DFT results

formula & space group & case & functional & remark & result & lab value \\
\hline
thortveitite-type Sc$_2$Si$_2$O$_7$ & - & - & PBE & - & calculated direct band gap 4.498 eV & - \\
RbYOTe & Pmm2 & - & PBE & doubtful: it includes the strain energy of another functional's geometry & ΔE$_f$ -1.76 eV per atom & - \\
YAlGa$_4$N$_6$ & Cm, no. 8 & - & PBEsol & - & volume per atom 12.1 Å^3/atom & - \\
β-Cu$_2$HgI$_4$ & I$\bar{4}$2m, no. 121 & uniaxial [110] strain of +1.2% & LDA & - & calculated bandgap 0.29 eV & Cu2HgI4 (I-42m): band gap 1.96 eV (film, optical measurement) \\
InGa$_2$As$_3$ & C222$_1$, no. 20 & - & PBEsol & - & volume per atom 24.4 Å^3/atom & - \\
Al$_2$SeS & - & 2D sheet & HSE06@PBE & - & calculated bandgap 2.87 eV & - \\
Zn$_2$SnGeO$_6$ & R3, no. 146 & - & WC & - & calculated bandgap 1.38 eV & - \\
Al2ZrO5 & Cmcm & - & LAK & - & calculated bandgap 5.41 eV & - \\